Simulation summary

r2SCAN+rVV10 predicts that Cu4Ni3Rh [I4/mmm, No. 139] (at 5 GPa) has a calculated energy band gap of 0.00 eV. PBEsol gives Hf6NiBi2 [P-62m] a formation energy per atom of -0.31 eV atom⁻¹. r2SCAN gives Cu2HgPbSe2Te2 [C2] (-3% uniaxial strain along [001]) a maximum first-shell Te–neighbour separation r_max of 2.916 angstrom and an average transverse strain of 1.230 %. rVV10 gives CO2 [Pbcn, No. 60] (at 3 GPa) a V/N of 12.0 Å^3/atom. Experimentally, CO2 (Pa-3) at ambient pressure has a volume of 14.82 Å³/atom (150 K, diffraction). AM05 gives Zn2CuNiSe4 [I-42m, No. 121] (remark: doubtful: it includes the strain energy of another functional's geometry) a formation energy per atom of -0.33 eV atom⁻¹. r2SCAN predicts that NiCo3Fe12 [Pm-3m, No. 221] has a cell parameter a of 5.683 angstrom, a calculated density of 8.193 g/cc and a mean nearest-neighbour distance of 2.455 angstrom. HSE06 gives Au3Na2KAsP [Cm, No. 8] (R3m order) a calculated energy band gap of 0.59 eV. r2SCAN gives CoTa [Pm-3m, No. 221] (remark: not the ground state) a V/N of 14.5 Å^3/atom. PBEsol gives YCuS2 [P-4m2, No. 115] a real refractive index (193 nm) of 2.007, a k (193 nm) of 1.729 and a long-wavelength refractive index n∞ averaged over polarisation directions of 2.766. r2SCAN predicts that PtSiGe [I-4] has a formation energy per atom of -0.35 eV atom⁻¹. PET-OMat-S+D3(BJ) (machine-learned potential) gives C17H22B10 [P-1] a V/N of 9.1 Å^3/atom. Experiment gives it a volume of 9.63 Å³/atom (293 K, diffraction). MACE-MPA-0 (machine-learned potential) predicts that Al6Cu2CoIr [P-3m1, No. 164] (P-3m1 order with 33% unlike pairs) has a Voigt–Reuss–Hill shear modulus of 76.94 GPa, an isotropic Young's modulus in the Voigt–Reuss–Hill (VRH) scheme of 194.0 GPa, a maximum phonon frequency at Γ (simulation cell) of 370.8 cm⁻¹, an energy relative to the ordered P3m1 structure of -0.343 meV/atom, a VRH Poisson's ratio of 0.261 and a longitudinal wave velocity of the polycrystalline aggregate of 6.265 km/s.